DFT results

With r2SCAN, we obtain for half-Heusler ScNiBi (F-43m) an atomic volume of 20.1 Å³ per atom.

With SevenNet-0 (machine-learned potential), we obtain for In<sub>3</sub>Ga<sub>3</sub>As<sub>5</sub>Sb (Pm) an atomic volume of 27.7 Å³ per atom.

With LDA, we obtain for AuCu2 (P-3m1) an atomic volume of 13.2 Å³ per atom.

With rVV10, we obtain for TiPtSi<sub>2</sub> (Pmn2<sub>1</sub>) an atomic volume of 14.8 Å³ per atom.

Calculations on HfTaTi<sub>2</sub>O<sub>8</sub> (Pmmm) with PET-OMat-S (machine-learned potential) yield an atomic volume of 11.6 Å³ per atom.

With SevenNet-0 (machine-learned potential), we obtain for Mg<sub>2</sub>CdZnTe<sub>4</sub> (P3m1) (P3m1-type order, 20% pairs of dissimilar atoms) an atomic volume of 33.7 Å³ per atom.

Calculations on WRuIr<sub>2</sub>O<sub>8</sub> (Cmmm) ((100)-plane biaxial strain: -3%) with MACE-MPA-0 (machine-learned potential) yield an atomic volume of 10.9 Å³ per atom.

With PBE, we obtain for hexagonal WSi2 (P6222) (-3% biaxial strain in the (0001) plane) an atomic volume of 13.1 Å³ per atom. In the lab, unstrained WSi2 (I4/mmm) shows a volume of 13.48 Å³/atom (diffraction).